At the r2SCAN+rVV10+SOC level, CuGaIrPd [F-43m] shows a calculated band gap E_g of 0.0 eV.
At the AM05 level, BaBiO2I [I4mm] shows a calculated band gap E_g of 2.0 eV.
At the WC level, BaPb2SnTe4 [P2/m] shows a calculated band gap E_g of 0.7 eV.
According to hybrid DFT (HSE06), ordered Ta0.5Nb0.5W [Imm2] has a calculated band gap E_g of 0.0 eV.
At the hybrid DFT (HSE06) level, HfZrO4 [P-4m2] (+1.5% shear strain between [001] and [110]) shows a calculated band gap E_g of 6.0 eV.
According to r2SCAN+D3(BJ)-ATM, Na4Ag2BrCl5 [Cmmm] has a calculated band gap E_g of 2.3 eV.
According to QSGW, AgSTl [P3m1] (at the lattice parameters of KTlS) has a calculated band gap E_g of 1.5 eV.
According to DFT (r2SCAN), Hg2MgTe3 [Cmc2_1] has a calculated band gap E_g of 0.7 eV.
At the DFT (r2SCAN) level, Co2Ni5Pt [I4/mmm] shows a calculated band gap E_g of 0.0 eV.
According to HSE06@PBE, B1 BrNa (+1% axial strain in the [110] direction) has a calculated band gap E_g of 5.3 eV. Experimentally, unstrained BrNa (Fm-3m) has a band gap of 7.1 eV.
At the hybrid DFT (HSE06) level, AlN4Sc2Y [Pm] shows a calculated band gap E_g of 2.8 eV.
At the r2SCAN+SOC level, NbTa2Ge2Si4 [C222] shows a calculated band gap E_g of 0.0 eV.
According to hybrid DFT (HSE06), C3Ga2Hf5 [R-3m] has a calculated band gap E_g of 0.0 eV.
At the HISS+SOC level, NbPt3S8 [P-3m1] (at the lattice parameters of NbSn3S8) shows a calculated band gap E_g of 0.0 eV.
According to MS2, Ag10InSn [C2/m] has a calculated band gap E_g of 0.0 eV.
According to AM05, CaI4Tl2 [C2/m] (-3.6% axial strain along [010] at fixed cross-section) has a calculated band gap E_g of 2.3 eV.
According to DFT (r2SCAN), CdCu2Se4Si [Pmn2_1] (+2% axial strain along [100] at fixed cross-section) has a calculated band gap E_g of 0.7 eV.
According to hybrid DFT (HSE06), Al2In [Pmmn] (at the lattice parameters of Mg2In) has a calculated band gap E_g of 0.0 eV.
At the GW (G0W0 from HSE06) level, 2H-WSe2 [P63/mmc] (+4.5% biaxial strain in the (0001) plane, other dimensions held) shows a calculated band gap E_g of 1.0 eV. Experimentally, unstrained WSe2 (P63/mmc) has a band gap of 1.2 eV (indirect).
At the GW (G0W0 from r2SCAN) level, Cl4Ga3O4Tl [Fmm2] shows a calculated band gap E_g of 4.1 eV.
According to revTPSS, HfS2Se4Zr2 [P3m1] has a calculated band gap E_g of 0.4 eV.
According to hybrid DFT (HSE06), Hf3IrZr2 [R-3m] has a calculated band gap E_g of 0.0 eV.
At the hybrid DFT (HSE06) level, Mg3SnTe4 [P4/mmm] shows a calculated band gap E_g of 0.0 eV.
At the hybrid DFT (HSE06) level, OPdRb2Se [Imm2] shows a calculated band gap E_g of 2.2 eV.